Simulation summary

compound, symmetry, system, measured, theory, remark, result
Y₂ScInO₆, R-3, -, -, PBEsol, doubtful, directionally averaged hole effective mass (harmonic mean) 1.423 mₑ
MgScTi₄Co₆, I4/mmm, external pressure of 15 GPa, -, optB88-vdW, -, magnetization M 0.0 Bohr magnetons per atom
HgTe, F-43m, -, volume = 34.01 Å³/atom (diffraction), PBEsol, -, V/N 34 Å³/atom
VSe, P6₃/mmc, -, -, HSE06, not the ground state; doubtful, calculated E_gap 1.3 eV
wolframite-type MgMoO₄, -, -, "MgMoO4 (C2/m): refractive index = 1.82 (powder, at 589 nm, least principal value, grain immersion in white light)", PBEsol, -, lowest photon energy hν with α ≥ 10 μm⁻¹ 2.974 eV; spectral reflectance at 589 nm 21.43 %; refractive index at a wavelength of 589 nm 2.724; optical extinction coefficient at a wavelength of 589 nm 0.000; refractive index at a wavelength of 193 nm 1.954; optical extinction coefficient at a wavelength of 193 nm 0.656
W3TiC2Ge2, P3m1, -, -, rMS-RPBEl, -, V/N 13 Å³/atom
LaAuSbBi, Pmm2, -2% uniaxial strain along [001], -, vdW-DF-C09, -, mean density of states in a window of roughly ±0.2 eV centred on EF 0.366 states/eV per atom
NiCr₂SnO₆, R3, ε_biax = +1.5% in the (11-20) plane, -, SevenNet-l3i5 (machine-learned potential), -, strain-induced change in total energy 3.928 meV/atom; mean in-plane normal stress in the tension-positive convention 3.829 GPa
ScPd2Cd, Fm-3m, -, -, LDA, -, c44 71.12 GPa; Hill-averaged Poisson ratio 0.424
ScSeCl, Pmmn, -, -, LDA, -, directionally averaged hole effective mass (harmonic mean) 0.507 mₑ
BaPdSn₃, I4mm, -, -, PBEsol, -, V/N 26 Å³/atom
Y₃GaO₆, R3, -, "Y3GaO6 (Cmc21): band gap = 5.49 eV (powder, UV-visible absorption)", r2SCAN+D3(BJ)-ATM, -, calculated min. direct gap 5.065 eV
Sb₃Se₄, R-3m, "ε_[11-20] = -2.4%, uniaxial", -, TASK, -, calculated E_gap 0.0 eV
Ru₁₀CuPd, P-6m2, -, -, MACE-MPA-0 (machine-learned potential), without LO-TO splitting, maximum zone-center phonon frequency (no LO-TO splitting) 224 cm^-1
Sc₂InGa₂N₅, R3m, -, -, r2SCAN, -, electron effective mass 0.37 mₑ
Al₄CO₄, Cmc2₁, -, "Al4CO4 (orthorhombic): refractive index = 1.985 (at 589 nm, least principal value)", r2SCANh, -, lowest photon energy hν with α ≥ 10 μm⁻¹ 5.966 eV; spectral reflectance at 589 nm 7.638 %; refractive index at a wavelength of 589 nm 1.764; optical extinction coefficient at a wavelength of 589 nm 0.000; refractive index at a wavelength of 193 nm 2.169; optical extinction coefficient at a wavelength of 193 nm 0.183